First-principles data

Experiment gives PdO2 (rutile, P42/mnm) a density of 7.44 g/cm³ (powder, pycnometric). DFT-PBE gives tetragonal PdO2 (I4_1/amd, tetragonal) a cell length a of 3.979 Å, a unit-cell parameter c of 9.770 Å, a calculated density of 5.943 g/cm3 and an average distance from each atom to its closest neighbor of 1.987 Å.
DFT-PBEsol gives orthorhombic HfNb7N8 (Pmmm, orthorhombic) a cell length a of 3.106 Å, a b of 6.219 Å, a unit-cell parameter c of 8.776 Å, a calculated density of 9.217 g/cm3 and an average distance from each atom to its closest neighbor of 2.183 Å.
DFT-PBEsol gives orthorhombic Pd2Au (Cmcm, orthorhombic) (at 2 GPa) a cell length a of 3.920 Å, a b of 11.82 Å, a unit-cell parameter c of 3.927 Å, a calculated density of 14.95 g/cm3, an average distance from each atom to its closest neighbor of 2.766 Å and a shortest center-to-vertex distance in the Au coordination polyhedron of 2.763 Å.
DFT-PBEsol predicts that orthorhombic HfWO5 (Pmn2_1, orthorhombic) (+1% biaxial strain in the (010) plane) has a cell length a of 3.873 Å, a b of 3.883 Å, a unit-cell parameter c of 13.34 Å, a calculated density of 7.320 g/cm3, an average distance from each atom to its closest neighbor of 1.898 Å and a shortest center-to-vertex distance in the Hf coordination polyhedron of 1.963 Å.
DFT-PBE gives monoclinic AuAlSb4O12 (P2/m, monoclinic) (-0.8% biaxial strain in the (010) plane) a cell length a of 4.535 Å, a b of 9.412 Å, a unit-cell parameter c of 5.205 Å, a calculated density of 6.749 g/cm3, an average distance from each atom to its closest neighbor of 2.025 Å and a shortest center-to-vertex distance in the O coordination polyhedron of 1.967 Å.
DFT-r2SCAN predicts that BaSrPt2O6 (P-6m2) (at 2.5 GPa) has a cell length a of 5.508 Å, a unit-cell parameter c of 5.475 Å, a calculated density of 8.210 g/cm3, an average distance from each atom to its closest neighbor of 2.177 Å, a shortest center-to-vertex distance in the Sr coordination polyhedron of 2.755 Å and a d_max from Sr to its first coordination shell of 2.755 Å.
As measured, Ir2P (Fm-3m) has a = 5.546 Å (cubic) and a density of 16.163 g/cm³ (x-ray). DFT-PBE gives Ir2P (Fm-3m) a cell length a of 5.589 Å, a calculated density of 15.81 g/cm3 and an average distance from each atom to its closest neighbor of 2.420 Å.
DFT-PBE predicts that Mn3Co3S8 (R-3m) (+2.4% biaxial strain in the (0001) plane) has a cell length a of 6.886 Å, a unit-cell parameter c of 16.37 Å, a calculated density of 4.433 g/cm3, an average distance from each atom to its closest neighbor of 2.228 Å, a shortest center-to-vertex distance in the Mn coordination polyhedron of 2.371 Å and a d_max from Mn to its first coordination shell of 2.375 Å.
Experimentally, unstrained LaPd2Si2 (ThCr2Si2-type tetragonal, I4/mmm) has a = 4.284, c = 9.862 Å (powder X-ray diffraction). DFT-PBE predicts that tetragonal LaPd2Si2 (I4/mmm, tetragonal) (+0.75% biaxial strain in the (001) plane) has a cell length a of 4.336 Å, a unit-cell parameter c of 9.898 Å, a calculated density of 7.278 g/cm3, an average distance from each atom to its closest neighbor of 2.627 Å, a shortest center-to-vertex distance in the Si coordination polyhedron of 2.409 Å and a d_max from Si to its first coordination shell of 2.513 Å.
DFT-PBE gives monoclinic Be3Zn3S4Se2 (Cm, monoclinic) a cell length a of 6.448 Å, a b of 11.17 Å, a unit-cell parameter c of 6.453 Å, a calculated density of 3.860 g/cm3, an average distance from each atom to its closest neighbor of 2.190 Å and a β (conventional cell) of 109.4 deg.
DFT-PBE predicts that monoclinic ordered Sn0.25Ge0.75C (Pm, monoclinic) has a cell length a of 5.786 Å, a b of 3.335 Å, a unit-cell parameter c of 6.010 Å, a calculated density of 5.817 g/cm3 and an average distance from each atom to its closest neighbor of 1.812 Å.
DFT-r2SCAN gives tetragonal ordered W0.875Mo0.125 (P-4m2, tetragonal) (+1% uniaxial strain along [110]) a cell length a of 5.077 Å, a unit-cell parameter c of 5.035 Å, a calculated density of 17.69 g/cm3, an average distance from each atom to its closest neighbor of 2.603 Å, a shortest center-to-vertex distance in the Mo coordination polyhedron of 2.518 Å and a d_max from Mo to its first coordination shell of 3.120 Å.
When CuO (C2/c) at ambient pressure is measured, the density is 6.45 g/cm³ (298 K). PBE+D3(BJ) predicts that CuO (P63/mmc) (at 0.5 GPa) has a cell length a of 3.204 Å, a unit-cell parameter c of 16.78 Å, a calculated density of 5.313 g/cm3, an average distance from each atom to its closest neighbor of 1.850 Å, a shortest center-to-vertex distance in the O coordination polyhedron of 1.850 Å and a d_max from O to its first coordination shell of 1.851 Å.
DFT-PBEsol gives tetragonal Nb2Se5 (I4/mmm, tetragonal) a cell length a of 6.759 Å, a unit-cell parameter c of 11.94 Å, a calculated density of 3.537 g/cm3, an average distance from each atom to its closest neighbor of 2.429 Å, a shortest center-to-vertex distance in the Se coordination polyhedron of 2.383 Å and a d_max from Se to its first coordination shell of 2.464 Å.
DFT (LDA) predicts that tetragonal GaAl2N2As (I-4m2, tetragonal) has a cell length a of 3.374 Å, a unit-cell parameter c of 14.54 Å, a calculated density of 4.547 g/cm3 and an average distance from each atom to its closest neighbor of 2.016 Å.
DFT-PBEsol predicts that orthorhombic ordered SnS0.5Se0.5 (Pmm2, orthorhombic) has a cell length a of 4.128 Å, a b of 5.846 Å, a unit-cell parameter c of 4.166 Å, a calculated density of 5.756 g/cm3, an average distance from each atom to its closest neighbor of 2.845 Å and a minimum nearest-neighbour distance for Sn of 2.788 Å.